DFT results

Task: estimate the DFT-HSE06 result for GeSi₃Sn in C2/m.
Answer: electronic DOS in a window of about ±0.4 eV centered on the Fermi energy 0.028 states/eV per atom

Q: What does DFT-r2SCAN give for a magnesium-for-titanium substitution (next to 1 Al, 12 Fe and 3 Ti) in AlFe₈Ti₃ in P3m1 (1 in 9) (remark: doubtful)?
A: The electronic DOS in a window of about ±0.4 eV centered on the Fermi energy is 0.574 states/eV per atom, the near-EF spin polarization is -13.32 %, the net spin magnetic moment per cell is 42.51 μ_B and the largest on-site spin moment is 2.485 μ_B.

Q: What does r²SCAN+rVV10 give for an iron-for-aluminum substitution (site 2 of 2) in D022 niobium trialuminide (1 in 27)?
A: The electronic DOS in a window of about ±0.4 eV centered on the Fermi energy is 0.234 states/eV per atom, the near-EF spin polarization is -13.14 %, the net spin magnetic moment per cell is 4.215 μ_B and the largest on-site spin moment is 3.019 μ_B.

Q: What does DFT-PBEsol give for a silver-for-copper substitution in CuPd₄ in I4/mmm (1 in 5)?
A: The electronic DOS in a window of about ±0.4 eV centered on the Fermi energy is 1.460 states/eV per atom.

Task: estimate the r²SCAN+rVV10 result for P substituting for O (next to 2 Ir and 1 Mg) in MgIrO4 in Pnc2 (1 in 16).
Answer: electronic DOS in a window of about ±0.4 eV centered on the Fermi energy 0.613 states/eV per atom

Task: estimate the r²SCAN+SOC result for tungsten(IV) oxide (WO₂) in Fm-3m.
Answer: electronic DOS in a window of about ±0.4 eV centered on the Fermi energy 1.246 states/eV per atom

Q: What does DFT-r2SCAN give for the neutral ruthenium vacancy (site 1 of 2) in Ru₆VW in P-6m2 (24-atom cell)?
A: The electronic DOS in a window of about ±0.4 eV centered on the Fermi energy is 1.005 states/eV per atom.

Q: What does DFT-r2SCAN give for a carbon-for-nitrogen substitution in Hf₂InN in R-3m (1 in 7)?
A: The electronic DOS in a window of about ±0.4 eV centered on the Fermi energy is 0.354 states/eV per atom.

When Fe3Ge (Pm-3m) is measured, the ordered moment is 2.2 μB (for Fe, magnetization and Mossbauer spectroscopy).
Q: What does LDA (VWN) give for L12 Fe₃Ge?
A: The electronic DOS in a window of about ±0.4 eV centered on the Fermi energy is 1.058 states/eV per atom, the near-EF spin polarization is -54.27 % and the largest on-site spin moment is 2.054 μ_B.

Q: What does DFT-r2SCAN give for S substituting for P in CeRu2P2 in I4/mmm (1 in 10)?
A: The electronic DOS in a window of about ±0.4 eV centered on the Fermi energy is 1.404 states/eV per atom.

Task: estimate the DFT-HSE06 result for Mn₆MoTi₅ in Immm.
Answer: electronic DOS in a window of about ±0.4 eV centered on the Fermi energy 0.800 states/eV per atom

Task: estimate the DFT-r2SCAN result for neutral palladium on the zirconium site (5-fold site) in As₄HfPd₄Zr₂ in P1 (33-atom cell).
Answer: electronic DOS in a window of about ±0.4 eV centered on the Fermi energy 0.344 states/eV per atom

Q: What does DFT-r2SCAN give for a tin-for-silicon substitution in Pd₄Si in Fdd2 (1 in 6)?
A: The electronic DOS in a window of about ±0.4 eV centered on the Fermi energy is 0.442 states/eV per atom.

Q: What does DFT-PBEsol give for a neutral native germanium interstitial in Co₂GeLa₂Si in P4mm (24-atom cell)?
A: The electronic DOS in a window of about ±0.4 eV centered on the Fermi energy is 0.770 states/eV per atom, the near-EF spin polarization is 3.60 %, the net spin magnetic moment per cell is 2.417 μ_B and the largest on-site spin moment is 0.555 μ_B.

Task: estimate the DFT-PBEsol result for a lutetium-for-lanthanum substitution (next to 3 As, 2 Bi and 1 Te) in As₃BiLa₆Te₂ in P-1 (1 in 18).
Answer: electronic DOS in a window of about ±0.4 eV centered on the Fermi energy 0.385 states/eV per atom

Q: What does rVV10 give for a neutral Te vacancy (site 1 of 4) in Ti2WMoTe8 in P-6m2 (48-atom cell)?
A: The electronic DOS in a window of about ±0.4 eV centered on the Fermi energy is 0.383 states/eV per atom.

Task: estimate the optB86b-vdW result for a sulfur-for-nitrogen substitution (site 3 of 7) in CN₇V₂W₆ in P3m1 (14.3% S).
Answer: electronic DOS in a window of about ±0.4 eV centered on the Fermi energy 0.449 states/eV per atom

Task: estimate the r²SCAN+SOC result for Ta substituting for Nb (next to 2 Mo, 4 Nb and 2 W) in Nb2WMo4 in Fmm2 (25% Ta).
Answer: electronic DOS in a window of about ±0.4 eV centered on the Fermi energy 0.558 states/eV per atom

Q: What does DFT-r2SCAN give for Ni substituting for Pd in Ba8Pd3Cu in R-3m (1 in 6)?
A: The electronic DOS in a window of about ±0.4 eV centered on the Fermi energy is 0.769 states/eV per atom.

Task: estimate the DFT-r2SCAN result for neutral scandium on the indium site (10-fold site) in Co₂In₄Sc₃ in P-6 (27-atom cell).
Answer: electronic DOS in a window of about ±0.4 eV centered on the Fermi energy 0.509 states/eV per atom, near-EF spin polarization -8.71 %, net spin magnetic moment per cell 1.595 μ_B and largest on-site spin moment 1.070 μ_B

Task: estimate the DFT-r2SCAN result for LaRhAl4Si2 in P4/mmm.
Answer: electronic DOS in a window of about ±0.4 eV centered on the Fermi energy 0.284 states/eV per atom

Q: What does DFT-PBEsol give for Al₃IrMg₂ in R-3m?
A: The electronic DOS in a window of about ±0.4 eV centered on the Fermi energy is 0.376 states/eV per atom.

Q: What does DFT-r2SCAN give for AsBi₅Pd₆Sb₂ in P1 (far pair)?
A: The electronic DOS in a window of about ±0.4 eV centered on the Fermi energy is 0.444 states/eV per atom.

Task: estimate the r²SCAN+D3(BJ) result for a selenium-for-tellurium substitution in S₂Sn₃Te₂ in P-1 (1 in 10).
Answer: electronic DOS in a window of about ±0.4 eV centered on the Fermi energy 0.341 states/eV per atom

Q: What does AM05 give for Cu₄ScYZr₆ in I4mm?
A: The electronic DOS in a window of about ±0.4 eV centered on the Fermi energy is 0.914 states/eV per atom.

Task: estimate the optB86b-vdW result for Ag₇Sn in Fm-3m (remark: doubtful).
Answer: electronic DOS in a window of about ±0.4 eV centered on the Fermi energy 0.299 states/eV per atom

Q: What does r²SCAN+SOC give for a hafnium-for-tantalum substitution in IrSiTa in Pnma (25% Hf)?
A: The electronic DOS in a window of about ±0.4 eV centered on the Fermi energy is 0.365 states/eV per atom.

Q: What does r²SCAN+SOC give for ZrRh8Sb2 in Immm?
A: The electronic DOS in a window of about ±0.4 eV centered on the Fermi energy is 0.752 states/eV per atom.

Q: What does DFT-r2SCAN give for CoCu in P3m1?
A: The electronic DOS in a window of about ±0.4 eV centered on the Fermi energy is 0.554 states/eV per atom, the near-EF spin polarization is -51.55 % and the largest on-site spin moment is 1.860 μ_B.

Task: estimate the DFT (LDA) result for neutral gold on the palladium site in Ag₄AuPd in C2/m (36-atom cell).
Answer: electronic DOS in a window of about ±0.4 eV centered on the Fermi energy 0.292 states/eV per atom

Q: What does DFT-PBEsol give for Cu₅Sc in F-43m?
A: The electronic DOS in a window of about ±0.4 eV centered on the Fermi energy is 0.533 states/eV per atom.

Q: What does r²SCAN+D4 give for a cadmium-for-gallium substitution (4-fold site) in Ga₃S₄ in I4₁/amd (1 in 12)?
A: The electronic DOS in a window of about ±0.4 eV centered on the Fermi energy is 0.227 states/eV per atom.